Calculated properties

1. Hg2Pb5S4Se3 (R3m): PBEsol density 8.504 g/cm³, mean distance to the nearest neighbour 2.892 Å, lattice constant a 4.165 Å, lattice constant c 70.27 Å, mean distance from the Hg site to its 6 nearest neighbours 2.824 Å
2. ordered WGe0.5Si1.5 (P4mm): r2SCAN density 10.51 g/cm³, mean distance to the nearest neighbour 2.591 Å, lattice constant a 3.239 Å, lattice constant c 7.905 Å, mean distance from the W site to its 12 nearest neighbours 2.737 Å
3. CdNS3 (R-3): r²SCAN+D3(BJ) density 4.061 g/cm³, mean distance to the nearest neighbour 1.884 Å, lattice constant a 5.795 Å, lattice constant c 18.78 Å, mean distance from S to its nearest neighbour 1.700 Å
4. orthorhombic Bi2Se3 (Pnma): r²SCAN+D3(BJ) density 7.653 g/cm³, mean distance to the nearest neighbour 2.776 Å, lattice constant a 11.97 Å, lattice constant b 4.118 Å, lattice constant c 11.53 Å, mean distance from Bi to its 3 nearest neighbours 2.809 Å; vs experimental value: a = 11.83, b = 4.09, c = 11.62 Å (diffraction, on the paper's own axes); Bi2Se3 (R-3m): density 7.702 g/cm³ (293 K)
5. ordered Al0.5In0.5N (Pmc21): r2SCAN density 5.519 g/cm³, mean distance to the nearest neighbour 1.956 Å, lattice constant a 3.294 Å, lattice constant b 5.773 Å, lattice constant c 5.374 Å, mean distance from the In site to its 4 nearest neighbours 2.156 Å
6. SrCd2P2 (P-3m1): r2SCAN density 5.166 g/cm³, mean distance to the nearest neighbour 2.741 Å, lattice constant a 4.361 Å, lattice constant c 7.307 Å, mean distance from the Sr site to its 6 nearest neighbours 3.129 Å; vs experimental value: a = 4.338 Å (powder, Guinier X-ray diffraction)
7. Zr2Ni2AlSb (I-42d): HSE06 density 6.887 g/cm³, mean distance to the nearest neighbour 2.564 Å, lattice constant a 6.002 Å, lattice constant c 12.01 Å, mean distance from Al to its 10 nearest neighbours 2.822 Å
8. Zn4SSeTe2 (I-42m): r2SCAN density 5.278 g/cm³, mean distance to the nearest neighbour 2.453 Å, lattice constant a 5.836 Å, lattice constant c 11.60 Å, mean distance from the Zn site to its 4 nearest neighbours 2.525 Å